Calculated properties

Crystal  Symmetry  Case  Method  Remark  Result  measured
ordered GeSe0.5Te0.5  -  free-standing 2D crystal, biaxially strained in plane by +3%  HSE06@PBE  -  EA 3.57 eV  -
monoclinic WTa5Cr2N8 (tungsten tantalum chromium nitride)  #12  -  MACE-MPA-0 (machine-learned potential)  -  ΔE_f -0.77 eV/atom  -
Pt3SSe5  -  sheet, on the lattice of Sn3SSe5  PBEsol  -  electron band mass 0.34 m₀  -
monoclinic ordered Hf0.5Zr0.25Ti0.25O2  #3  -2% biaxial strain parallel to (001)  PBEsol  -  atomic volume 13.1 Å^3/atom  -
hexagonal La2MgP2Te  #187  -  optB88-vdW  -  theoretical E_g (direct) 1.520 eV  -
Cs4MgAs2Cl12  R-3m  -  LDA  -  theoretical electronic band gap 2.99 eV  -
Ta2O5  Cmmm  -  SevenNet-0 (machine-learned potential)  -  atomic volume 14.1 Å^3/atom  Ta2O5 (Pmmm): volume = 12.73 Å³/atom (diffraction)
trigonal CdMn2Te3 (cadmium manganese telluride)  #156  -2% [0001] uniaxial strain  PBEsol  -  magnetic moment per atom 0.00 μ_B/atom  -
tetragonal Hf-Co-Ni compound Hf5Co4Ni  #123  -  PBEsol  -  lattice constant a 3.114 angstrom; unit cell dimension c 15.49 angstrom; mass per unit volume 13.12 g/cc; average distance from each atom to its closest neighbor 2.685 angstrom; shortest center-to-vertex distance in the Co coordination polyhedron 2.672 angstrom; longest Co–neighbour distance in the first coordination sphere 2.706 angstrom  -
ZnGa2S4  R-3m  -  PET-OMAD-S+D3(BJ) (machine-learned potential)  -  relative energy vs. the I-4 polymorph 75.89 meV/atom  -
cubic Rh2Sb (rhodium antimonide)  #225  -  MACE-MPA-0 (machine-learned potential)  -  B_0 147 GPa  -
anti-Ruddlesden-Popper Ba4Sb2O  I4/mmm  -  r²SCAN  -  theoretical E_g (direct) 0.960 eV  -
monoclinic ordered Mg0.4Zn0.6O  #8  -1.2% biaxial strain parallel to (001)  r²SCAN  -  atomic volume 11.7 Å^3/atom  -
2H-NiAgO2  #194  -  PBEsol  -  magnetic moment per atom 0.17 μ_B/atom  -
tetragonal K-Mg-Bi compound KMgBi  #129  -  r²SCAN  -  ΔE_f -0.61 eV/atom  -
MoSe2 (molybdenum selenide)  -  free-standing 2D crystal, constrained to the MoS2 lattice  HSE06@PBE  -  theoretical E_g (direct) 2.602 eV  -
orthorhombic SnCSi2O8  #65  -  PBE  -  atomic volume 9.3 Å^3/atom  -
monoclinic ordered Hf0.75Zr0.25O2  #15  -  TPSS  doubtful: it includes the strain energy of another functional's geometry  ΔE_f -3.55 eV/atom  -
rhombohedral ordered AlIn0.5Ga0.5S3  #146  at p = 6 GPa  HSE06@PBE  -  theoretical electronic band gap 2.57 eV  -
InAlO3  R3m  -  SevenNet-0 (machine-learned potential)  -  B_0 179 GPa  -
cubic TiHfSnPbO6  #216  -  PBEsol  -  theoretical electronic band gap 2.00 eV  -
rhombohedral Ni2Y2SiTe  #160  -1% biaxial strain parallel to (0001)  LDA  -  lattice constant a 4.244 angstrom; unit cell dimension c 21.53 angstrom; mass per unit volume 6.687 g/cc; average distance from each atom to its closest neighbor 2.556 angstrom; shortest center-to-vertex distance in the Y coordination polyhedron 2.449 angstrom; longest Y–neighbour distance in the first coordination sphere 3.134 angstrom  -
monoclinic In4GaAlN6 (indium gallium aluminum nitride)  #8  +2% [001] uniaxial strain  GFN1-xTB (tight binding)  -  atomic volume 15.7 Å^3/atom  -
monoclinic ordered CsCl0.5Br0.5  #12  -  HSE06@PBE  -  theoretical E_g (direct) 5.540 eV  -